Simulation summary

Ta6S (P-1) by the RPA on formation and cohesion (on r2SCAN's orbitals) → RPA formation energy -0.30 eV atom⁻¹, E_coh (RPA) 7.61 eV atom⁻¹
Ti3Tc2Zn (P4/mmm) by r2SCAN+rVV10 → bulk modulus B 172 GPa
Ga4Ba3O9 (P-1, no. 2) by HSE06+D3 → volume 16.3 Å³ per atom
AlCdAsSe (11-20) (R3m, no. 160) by r2SCAN+rVV10 → valence band maximum below the vacuum level 4.84 eV
NbMo2O8 (C2/m), (110) surface by r2SCAN+rVV10 → specific surface energy 0.59 J/m²
Ca2MgO3 (P-3m1), In on Mg's site by r2SCAN, against HSE06's band edges → EC − ED 1.26 eV, depth of the deepest CTL from the closest band edge 1.26 eV
Co5MgSr12Si12O42 (P1, no. 1) by r2SCAN+U → bulk modulus B 96 GPa
V3K3O8 (P-3m1, no. 164) by r2SCAN+rVV10 → noncollinear (NCL) energy gain ΔE vs. the lowest collinear (CL) state 0.6 meV per magnetic atom, stabilisation energy of non-collinear magnetic order at fixed crystal structure 1.0 meV per magnetic atom, energy lowering from the most stable planar or collinear to a non-coplanar spin structure 0.0 meV per magnetic atom, energy gain ΔE of the lowest spin order identified, collinear or noncollinear, vs. the candidate's own order 0.6 meV per magnetic atom, angle between the closest noncollinear magnetic moments 120 °, net magnetic moment per magnetic atom with unconstrained spin directions 0.00 Bohr magnetons
TbSeBr (Pmmn, no. 59) by HSE06 (remark: 4f levels left out) → computed minimum direct band gap 3.18 eV
ZnSr4Si3 (Amm2, no. 38) by r²SCAN → bulk modulus B 40 GPa
LaScCu2Si2 (P-3m1), (01-12) surface by r²SCAN → workfunction 3.50 eV
Hf5Ge3 (P63/mcm, no. 193) by PBEsol → modulus of rigidity 81 GPa, tensile modulus 205 GPa
Ni4Co25 (I-43m, no. 217) by r²SCAN → modulus of rigidity 63 GPa, tensile modulus 171 GPa
rocksalt YbO, no spin by r2SCAN0 → computed minimum direct band gap 1.79 eV, calculated density 11.02 g/cm^3 [lab value: YbO (Fm-3m): band gap 0.25 eV (film, optical absorption)]
Fe2MnGe3 (Cmmm, no. 65), dilute Tl solute by r²SCAN → heat of solution of thallium on the germanium sublattice 0.88 eV, ΔH_sol(Tl on Ge site) at saturation 0.88 eV, volume change per Tl atom substituting for Ge 9.6 Å³
Ga2CaSe4 (112) (Fddd, no. 70) by the study of adsorption in HSE06+D4 (starting from r2SCAN's structures) → E_ads(O) from HSE06+D4 1.43 eV, E_ads(S) from HSE06+D4 0.38 eV, difference in adsorption energies ΔE_ads(O) − ΔE_ads(S) from D4-corrected HSE06 1.05 eV
K2Ga3 (I4/mmm) by r2SCAN+rVV10 → bulk modulus B 28 GPa
GaMg2PN4 (Pmn21, no. 31) by r²SCAN → separation between the STH level and the top of the valence band 0.75 eV, energy gain upon hole self-trapping 0.16 eV
realgar (As4S4) (P21/c) by an optimally tuned hybrid (PBE-based, with a spin-orbit correction) → computed band gap indirectness (E_dir − Eg) from the optimally tuned hybrid 0.21 eV
Zn2CuRu (Fm-3m, no. 225) by r²SCAN → volume 12.9 Å³ per atom
Pt10Ba2H (Cmm2, no. 35) by r²SCAN → net spin moment 0.00 Bohr magnetons per atom
CaSrGe (Pnma, no. 62) by G0W0 with spin-orbit coupling → computed bandgap energy 1.00 eV
YWB4 (Pbam) by a learned potential, on slabs that it relaxed and DFT didn't → ⟨γ⟩_Wulff (MLIP-relaxed slabs, not DFT-relaxed) 2.92 J/m², surface area share of the dominant form in the equilibrium morphology (slabs relaxed by ML potential, not DFT) 33 %, equilibrium crystal shape (ECS) flatness (slabs relaxed by ML potential, not DFT) 1.03, elongation of the Wulff construction from slabs optimized with a machine learning interatomic potential but not with DFT 1.036, sphericity of the equilibrium crystal shape from slabs relaxed with a machine-learning potential rather than DFT 0.95
TaTi4Ge3 (101) (I4/mcm, no. 140) by r²SCAN → workfunction 3.89 eV
GaY3O6 (010) (Cmc21, no. 36) by the study of adsorption in HSE06+D4 (starting from r2SCAN's structures) → E_ads of OH (HSE06+D4) 0.20 eV
ordered CuBSe0.5S1.5 (C2, no. 5) by r²SCAN → calculated density 4.57 g/cm^3, decomposition energy (negative if stable) 21 meV/atom, atomization energy per atom 4.32 eV atom⁻¹
beta-InSe by r²SCAN → E_form -0.68 eV atom⁻¹ [lab value: InSe (R3m): formation enthalpy -118 kJ/mol (powder, 298 K, standard enthalpy from Barin's thermochemical tables)]
V4S9Br4 (P4/nmm, no. 129) by r²SCAN → max. atomic moment 1.30 Bohr magnetons, magnetization 0.00 T, min(E_non-FM) − EFM -53 meV per magnetic atom
jeppeite (Ti6K2O13) by r²SCAN → separation between the STH level and the top of the valence band 1.56 eV, energy gain upon hole self-trapping 0.552 eV
Mg5Sr (30-31) (P6/mmm, no. 191) by r²SCAN → specific surface energy 0.73 J/m²
Ba18Sr35CdO54 (P1) by r²SCAN → net spin moment 0.00 Bohr magnetons per atom
SnHgAg2Se4 (I-42m, no. 121) by r2SCAN+rVV10 → E_form -0.26 eV atom⁻¹